Compound & Space group & Case & Functional & Remark & Result & measured \\
\hline
Mo$_3$WSe$_8$ (molybdenum tungsten selenide) & Imm2 & +3.6% biaxial strain in the (010) plane & GFN1-xTB (tight binding) & - & hole effective mass (harmonic mean over directions) 0.897 m0; strain energy 24.63 meV atom⁻¹; average in-plane normal stress (+ tensile, − compressive) 5.273 GPa & - \\
Sc2AsPO8 & I-4m2 & -0.75% biaxial strain in the (001) plane & r²SCAN & - & hole effective mass (harmonic mean over directions) 2.829 m0; strain energy 1.315 meV atom⁻¹; average in-plane normal stress (+ tensile, − compressive) -2.094 GPa & - \\
Cd$_2$GeSiO$_6$ & R3 & - & DFT-LDA & doubtful & hole effective mass (harmonic mean over directions) 2.163 m0 & - \\
GaAlO$_3$ (gallium aluminum oxide) & R$\bar{3}$ & +2.4% uniaxial strain along [0001] & DFT-LDA & - & hole effective mass (harmonic mean over directions) 1.657 m0 & - \\
In$_4$Se$_3$S & P3m1 & - & r²SCAN & - & hole effective mass (harmonic mean over directions) 0.219 m0 & - \\
NaHP$_2$O$_6$ & R32 & - & GGA-PBEsol & doubtful & hole effective mass (harmonic mean over directions) 2.231 m0 & - \\
Ga$_5$AlN$_2$P$_4$ & Cm & - & GGA-PBEsol & doubtful: the gap is so narrow that the bands may be inverted & hole effective mass (harmonic mean over directions) 0.264 m0 & - \\
AgBiCl$_4$ (silver bismuth chloride) & C2/m & - & PBE+D4 & doubtful & hole effective mass (harmonic mean over directions) 1.968 m0 & - \\
GeSnS$_2$Se$_2$ & - & two-dimensional crystal, -1.2% biaxial strain in its plane & PBE+D3(BJ) & doubtful: the gap is so narrow that the bands may be inverted & hole effective mass (harmonic mean over directions) 0.341 m0 & - \\
H$_2$CdGeO$_4$ & Pm & -3% biaxial strain in the (001) plane, other dimensions held & r²SCAN & - & hole effective mass (harmonic mean over directions) 1.496 m0 & - \\
LuInGa$_2$O$_6$ (lutetium indium gallium oxide) & P$\bar{3}$m1 & on the lattice of ScInGa2O6 & GGA-PBEsol & doubtful & hole effective mass (harmonic mean over directions) 2.027 m0 & - \\
NaLaHfSnO$_6$ & I$\bar{4}$ & -0.8% uniaxial strain along [110] & GGA-PBEsol & - & hole effective mass (harmonic mean over directions) 1.728 m0; strain energy 0.705 meV atom⁻¹; longitudinal stress in uniaxial tension (+) or compression (−) -1.972 GPa & - \\
pyrite-type MgTe2 & Pa-3 & +3% biaxial strain in the (111) plane & WC & doubtful & hole effective mass (harmonic mean over directions) 0.514 m0 & - \\
BST 50/50 & P4/mmm & +1.5% biaxial strain in the (001) plane & GGA-PBE & doubtful & hole effective mass (harmonic mean over directions) 1.149 m0 & - \\
rutile tin(IV) oxide & - & at 8 GPa & PBE+D3(BJ) & - & hole effective mass (harmonic mean over directions) 1.395 m0; second-order elastic constant C$_{11}$ 235.9 GPa; second-order elastic constant C$_{12}$ 222.7 GPa; second-order elastic constant C$_{13}$ 168.0 GPa; second-order elastic constant C$_{33}$ 432.3 GPa; second-order elastic constant C$_{44}$ 93.06 GPa & SnO2 (P42/mnm) at ambient pressure: C12 = 177.2 GPa (single crystal), C13 = 155.5 GPa (single crystal), C33 = 449 GPa (single crystal, ultrasonic pulse superposition), C44 = 103.7 GPa (single crystal); SnO2 (cassiterite (rutile structure), P42/mnm) at ambient pressure: C11 = 261.7 GPa (298 K) \\
PbAl$_2$TiO$_6$ (lead aluminum titanium oxide) & I$\bar{4}$2m & - & GGA-PBEsol & doubtful & hole effective mass (harmonic mean over directions) 0.778 m0 & - \\